compound  symmetry  system  method  result  measured
YCd4AsO4  P4/mmm  -  PBE  lattice constant a 4.690 Å; lattice constant c 7.909 Å; density 6.467 g/cm³; mean distance to the nearest neighbour 2.341 Å  -
HfZrTiGeO8  I-4  biaxially strained by +3% in the (001) plane  PET-OMAD-S (machine-learned potential)  volume 10.8 Å³/atom  -
InGaN2  P-4m2  +1.5% uniaxial strain along [001]  HSE06@PBE  calculated band gap 1.30 eV  In0.5Ga0.5N (alloy, wurtzite, P63mc): band gap = 1.75 eV (film, 295 K, optical absorption)
W6C5  C2/m  uniaxial strain ε = +0.5% along [100]  SevenNet-0 (machine-learned potential)  volume 11.2 Å³/atom  -